DFT results

| Crystal | Space group | Theory | Remark | Result | experiment |
|---|---|---|---|---|---|
| zircon-type lutetium vanadate | I4₁/amd | r²SCAN+D4 | - | highest Γ-point phonon frequency including LO-TO splitting 977 cm^-1 | - |
| tetragonal LaAuSb₂ | P4/nmm | vdW-DF3-opt2 | - | heat of formation -0.79 eV atom⁻¹ | - |
| orthorhombic elemental iodine | - | r²SCAN+rVV10 | - | average volume per atom 40.7 A^3/atom | volume 41.15 Å³/atom (100 K, diffraction) |
| rocksalt sodium bromide | - | revPBE+D3 | - | longitudinal elastic wave velocity 3.53 km s⁻¹; transverse acoustic velocity 2.04 km s⁻¹; θ_Debye 225 K | longitudinal speed of sound 3.355 km/s (rock salt, 295 K, Hill average of single-crystal elastic constants, ultrasonic pulse), transverse speed of sound 1.912 km/s (rock salt, 300 K, Hill average of single-crystal elastic constants, ultrasonic pulse), Debye temperature 213.4 K (rock salt, 298 K, from elastic constants, Hill average of room-temperature elastic constants) |
| monoclinic nickel hexathiohypodiphosphate (NiPS₃) | C2/m | revPBE | it relaxed far from the starting structure | computed E_gap 0.91 eV | band gap 1.6 eV (monoclinic, approximate) |
| monoclinic dicesium carbonate (Cs₂CO₃) | P2₁/c | hybrid DFT (HSE06) | - | computed smallest direct band-gap energy Eg,dir 4.74 eV | - |
| double perovskite Sr₂CaWO₆ | P2₁/c | HSEsol | - | computed E_gap 4.69 eV | band gap 3.51 eV (double perovskite, powder, optical gap quoted from earlier work) |
| orthorhombic caesium thiocyanate (CsSCN) | Pnma | AM05 | from a calculation that gave no moduli | second-order elastic constant C11 14.9 GPa; second-order elastic constant C12 1.7 GPa; second-order elastic constant C13 7.9 GPa; second-order elastic constant C33 15.5 GPa; second-order elastic constant C44 0.0 GPa; second-order elastic constant C66 1.2 GPa | - |